DFT results

- AuGa (P4/nmm, No. 129): PBEsol ρλ figure of merit for c-axis transport 11.91 10⁻¹⁶ Ω m²
- WV2 (Fd-3m): PBEsol lowest zone-center optical phonon frequency (negative if imaginary) 151.4 cm^-1
- AlH3 (R-3c), at 3 GPa: PBEsol bulk modulus B 53 GPa; vs expt.: AlH3 (R-3c) at ambient pressure: bulk modulus = 47.9 GPa (298 K, DAC XRD compression)
- gamma-CuTi (P4/nmm, No. 129): PBEsol formation energy per atom -0.2 eV atom⁻¹; vs expt.: formation enthalpy = -22.25 kJ/mol (calorimetry)
- AlRhRuMo (P4mm, No. 99): PBE (remark: doubtful: it includes the strain energy of another functional's geometry) formation energy per atom -0.5 eV atom⁻¹
- common salt (NaCl): PBEsol Voigt–Reuss–Hill shear modulus 15.28 GPa, VRH Young's modulus 38.33 GPa, elastic stiffness constant C11 55.34 GPa, elastic stiffness constant C12 11.31 GPa, elastic stiffness constant C44 11.92 GPa; vs expt.: shear modulus = 14.5 GPa (rocksalt), Young's modulus = 40 GPa (polycrystal, hot forged), C11 = 49 GPa (rock salt), C12 = 12.4 GPa (single crystal, 298 K, adiabatic), C44 = 12.9 GPa (single crystal, 298 K)
- B2 ZnY: vdW-DF N(E) within ~0.2 eV of E_F 1.148 states/eV per atom, average v_F 3.044 10⁵ m/s
- rock-salt calcium monoselenide, ε_biax = +2.4% in the (001) plane: PBE+D3 energy relative to the unstrained structure 10.50 meV/atom, average in-plane stress (tensile positive) 2.589 GPa
- quartz (silicon(IV) oxide) (P3_121, No. 152): HSE06@PBE calculated lowest direct band-gap energy E_dir 7.971 eV; vs expt.: SiO2 (P42/mnm): optical gap = 8.75 eV (single crystal, 290 K, optical absorption threshold)
- lithium fluoride (LiF): PBEsol (remark: without LO-TO splitting) highest phonon wavenumber at q = 0 (without LO–TO splitting) 310 cm^-1; vs expt.: highest zone-centre phonon = 305.2 cm⁻¹
- sphalerite (zinc monosulfide), +3% (001) biaxial strain, out-of-plane dimension fixed: GW (G0W0@PBE) calculated lowest direct band-gap energy E_dir 3.023 eV; vs expt.: unstrained ZnS (sphalerite, F-43m): band gap = 3.6 eV
- BaAlSi (P-6m2): PET-OMAD-S (machine-learned potential) average volume per atom 27 Å³/atom
- cassiterite (tin(IV) oxide): PET-MAD-S 1.6 (machine-learned potential) (remark: without LO-TO splitting) highest phonon wavenumber at q = 0 (without LO–TO splitting) 759 cm^-1; vs expt.: highest zone-centre phonon = 782 cm⁻¹ (rutile, single crystal, B2g, Raman active)
- VNbC2 (P-6m2): PBEsol N(E) within ~0.2 eV of E_F 0.579 states/eV per atom, average v_F 4.463 10⁵ m/s, ħω_p (directional average) 5.412 eV, in-plane Drude plasma frequency 4.680 eV, intraband plasma energy for polarisation parallel to the c axis 6.636 eV, ρ_0λ averaged over transport directions 8.225 10⁻¹⁶ Ω m²
- ringwoodite (dimagnesium silicate), ε_biax = +1.6% in the (001) plane: PET-MAD-S 1.6 (machine-learned potential) mean κ_lat (T = 300 K) 21.72 W/m-K, κ_L perpendicular to c at 300 K 20.32 W/m-K, lattice thermal conductivity in the c direction at 300 K 24.50 W/m-K, average κ_L at 300 K (isotopically pure) 22.26 W/m-K; vs expt.: unstrained Mg2SiO4 (forsterite, Pnma): thermal conductivity = 3.46 W/(m K) (ceramic), thermal conductivity = 3 W/(m K) (ceramic, 298 K), thermal conductivity = 3.3 W/(m K) (ceramic)
- L21 InCu2Y: PBEsol elastic stiffness constant C44 50.40 GPa, Poisson's ratio (Hill) 0.308, longitudinal wave velocity of the polycrystalline aggregate 4.437 km s⁻¹, S-wave velocity of the polycrystalline material 2.335 km s⁻¹, θ_D from the mean sound velocity 299.5 K
- TiTaRu2 (P-6m2): r2SCAN+SOC calculated band gap 0.0 eV
- VTa2B6 (R-3m, No. 166): PBEsol longitudinal wave velocity of the polycrystalline aggregate 7.720 km s⁻¹, S-wave velocity of the polycrystalline material 4.671 km s⁻¹, θ_D from the mean sound velocity 748.2 K
- Al3P2Sb (I-4m2): WC (remark: doubtful) electron effective mass m* 0.32 m₀
- Au5Li (F-43m, No. 216): PET-OMat-S (machine-learned potential) lowest zone-center optical phonon frequency (negative if imaginary) -25.84 cm^-1
- zinc silicon nitride (ZnSiN2) (R-3m, No. 166), ε_biax = -0.8% in the (0001) plane: PBEsol elastic stiffness constant C13 109.5 GPa, elastic stiffness constant C33 522.5 GPa, elastic stiffness constant C44 67.41 GPa, energy relative to the unstrained structure 2.600 meV/atom, average in-plane stress (tensile positive) -5.289 GPa, Poisson's ratio (Hill) 0.286
- hexagonal close-packed zinc metal: PBEsol (remark: doubtful) resistivity ρ at 300 K 5 μΩ·cm; vs expt.: resistivity = 6 μΩ cm (293 K)
- LiAuGe (P63/mmc): LDA formation energy per atom -0.4 eV atom⁻¹
- face-centered cubic titanium: PBEsol electron-phonon coupling constant λ 1.192, electron mean free path at 300 K 1.627 nm; vs expt.: Ti (P63/mmc): electron–phonon coupling constant = 0.38 (empirical, from tunnelling, Tc and specific heat)